Crystal	Symmetry	System	Functional	Cell volume per atom [Å3/atom]	expt.
In2AlB3N6	P-6	-	PBE+D3(BJ)	12.7	-
BaSrTi2O6	Fm-3m	(001) in-plane biaxial strain of +3%	PBE	13.2	-
SiSe2	P4_2/mnm	-	r2SCAN	21.9	SiSe2 (Ibam): volume 28.28 Å³/atom (diffraction)
Nb3MoS4Se4	Pm	-	PBE+D3(BJ)	19.6	-
MoV3O8	Cm	-	vdW-DF-C09	11.3	-
In2GaAlN4	Pm	(010) in-plane biaxial strain of +1%	MACE-MPA-0 (machine-learned potential)	13.6	-
cubic SrTiO3	Pm-3m	+2% biaxial strain in the (001) plane	PBEsol	12.2	unstrained SrTiO3 (Pm-3m): volume 11.91 Å³/atom (diffraction)
Ag	-	-	r2SCAN	17.3	volume 17.06 Å³/atom (diffraction)
tetradymite-type Sb2SeTe2	R-3m	-	SevenNet-l3i5+D3(BJ) (machine-learned potential)	29.6	volume 30.32 Å³/atom (302 K, diffraction)
rhombohedral SbI3	R-3	-	MACE-MPA-0+D3(BJ) (machine-learned potential)	39.7	volume 42.20 Å³/atom (diffraction)
CoPtAgAl	F-43m	-	revPBE	15.0	-
Sn5Ge3	P-43m	-1.2% biaxial strain in the (001) plane	PBEsol	29.7	-
ordered W0.5Mo0.5O3	P4mm	uniaxially strained by -0.8% along [100]	PBE	14.5	-
RuCuAl12	Amm2	P = 10 GPa	r2SCAN	14.3	-
Co2PdSi6	Immm	-	PW91	14.1	-
CdPbO2	P4/nmm	-	r2SCAN+rVV10	16.7	-